Simulation summary

Q: What does GGA-PBEsol give for Ga3Al2N4Sb in Cm, no. 8?
A: The mean atomic volume is 13 Å3/atom.

Task: estimate the HSE result for BaCu2SnGe in I4mm, no. 107 (+2.4% biaxial strain parallel to (001)).
Answer: DOS within ~0.2 eV of EF 0.357 states/eV per atom, strain energy 8.172 meV/atom and mean biaxial stress (tension positive) 2.294 GPa

Q: What does GGA-PBEsol give for Fe4Ni2AlGa in P-4m2, no. 115?
A: The DOS within ~0.2 eV of EF is 0.598 states/eV per atom, the spin polarisation near the Fermi level is -18.39 % and the largest atomic spin magnetic moment is 2.590 Bohr magnetons.

Q: What does rev-vdW-DF2 give for CoCuO4 in I4_1md, no. 109?
A: The net magnetic moment μ is 0.3 μB/atom.

Q: What does HSE give for Cu2CdGeS3Se in Cm, no. 8?
A: The mean atomic volume is 21 Å3/atom.

Task: estimate the GGA-PBEsol result for RbIn2TiCl6 in R3, no. 146 (+0.75% biaxial strain parallel to (0001)).
Answer: net magnetic moment μ 0.1 μB/atom

Q: What does r²SCAN give for ordered Zr0.8Ti0.2Zn in P4/mmm, no. 123?
A: The lattice parameter along the a axis is 3.278 Å, the lattice constant c is 16.50 Å, the calculated density is 6.930 g/cc and the avg. NN distance rNN is 2.825 Å.

Q: What does DFT-LDA give for BaVCoP2 in I-4m2 (remark: doubtful: it includes the strain energy of another functional's geometry)?
A: The heat of formation is -0.9 eV per atom.

Task: estimate the HSE result for LiAlO2 (lithium aluminate) in P6_3/mmc, no. 194.
Answer: mean atomic volume 10 Å3/atom
Experimentally, LiAlO2 (P41212) has a volume of 10.43 Å³/atom (345 K, diffraction).

Task: estimate the GLLB-SC result for Mg2CuAlSe4 in I-4, no. 82 (under an applied pressure of 6 GPa).
Answer: effective mass of electrons 0.21 mₑ

Q: What does r²SCAN+D3(BJ) give for GeH3BrClF in Pnma, no. 62?
A: The lowest zone-center optical phonon frequency (negative if imaginary) is 15.55 cm^-1.

Q: What does GGA-PBEsol give for MgZrAu in P4/nmm, no. 129?
A: The mean atomic volume is 20 Å3/atom.

Task: estimate the r²SCAN result for TaCu6Al5 in Cmmm (+2.4% biaxial strain in the (001) plane, other dimensions held).
Answer: avg. NN distance rNN 2.554 Å, shortest Ta nearest-neighbour distance 2.697 Å and maximum first-shell Ta–neighbour separation r_max 3.148 Å

Q: What does PET-MAD-S 1.6 (machine-learned potential) give for kyanite (Al2SiO5) in P-1, no. 2 (-1% biaxial strain parallel to (001)) (remark: doubtful: a label or description may not fit the structure that was computed)?
A: The strain energy is 2.201 meV/atom and the mean biaxial stress (tension positive) is -3.922 GPa.

Q: What does MACE-MPA-0 (machine-learned potential) give for In7Sn2 in P-31m?
A: The stiffness matrix element C44 is 3.00 GPa, the VRH Poisson's ratio is 0.444, the aggregate compressional wave velocity VP is 2.312 km s⁻¹, the aggregate shear-wave velocity VS is 0.736 km s⁻¹ and the Debye temperature from elastic constants is 82.77 K.

Q: What does HSE12s give for W2VSnS8 in Imm2, no. 44 (biaxially strained by -2.25% in the (010) plane, cell otherwise fixed)?
A: The largest atomic spin magnetic moment is 1.624 Bohr magnetons.